compound & space group & functional & B$_{0}$ [GPa] & experiment \\
\hline
Ga$_{3}$AlSeS$_{5}$ & #8 & PET-OMat-S (machine-learned potential) & 28 & - \\
Pb$_{3}$MgSeTe$_{3}$ & #38 & DFT-PBEsol & 38 & - \\
Mg$_{2}$CdZnSe$_{4}$ & #160 & DFT-PBEsol & 52 & - \\
LaZnGa$_{2}$ & #166 & PET-OMAD-S (machine-learned potential) & 67 & - \\
NiGeO$_{3}$ & #148 & DFT-PBEsol & 210 & - \\
LuInSe$_{2}$ & #38 & DFT-PBEsol & 63 & - \\
Nb$_{3}$MoS$_{5}$Se$_{3}$ & #156 & rVV10 & 50 & - \\
SrYAgTe$_{3}$ & #63 & DFT-PBEsol & 41 & - \\
Ag5InF8 & C2/m & PET-MAD-S 1.6 (machine-learned potential) & 51 & - \\
ZnSc$_{2}$GeN$_{4}$ & #82 & DFT-PBEsol & 159 & - \\
Ir$_{4}$NiAu & #123 & hybrid DFT (HSE06) & 290 & - \\
Rb4PdPtSe4 & C2/m & DFT-PBEsol & 30 & - \\
Sn$_{2}$GeSi & #187 & SevenNet-l3i5 (machine-learned potential) & 53 & - \\
Ta$_{4}$NbV$_{2}$ & #65 & PET-OMAD-S (machine-learned potential) & 178 & - \\
Lu$_{4}$InGaN$_{6}$ & #10 & PET-OMat-S (machine-learned potential) & 172 & - \\
Al4PAs2Sb & I-42m & GFN1-xTB (tight binding) & 70 & - \\
scheelite-type ScVO$_{4}$ & #88 & PET-OMAD-S (machine-learned potential) & 168 & ScVO4 (zircon, I41/amd): bulk modulus 178 GPa (300 K, high-pressure powder XRD) \\
ThLi2Br6 & P-31m & MACE-MPA-0+D3(BJ) (machine-learned potential) & 15 & - \\
BaAgI$_{5}$Br & #1 & hybrid DFT (HSE06) & 7 & - \\
Zr$_{2}$Mo$_{3}$Al & #166 & DFT-PBEsol & 177 & - \\
InNbO$_{4}$ & #12 & DFT (r2SCAN) & 166 & InNbO4 (P2/c): bulk modulus 179 GPa (powder, synchrotron X-ray diffraction under pressure) \\
VWN & Imma & PET-MAD-S 1.6 (machine-learned potential) & 270 & - \\
Zr2S & P63/mmc & PET-OMAD-S (machine-learned potential) & 111 & - \\
Cu$_{3}$Hg$_{2}$In$_{3}$Te$_{8}$ & #81 & SevenNet-l3i5 (machine-learned potential) & 40 & - \\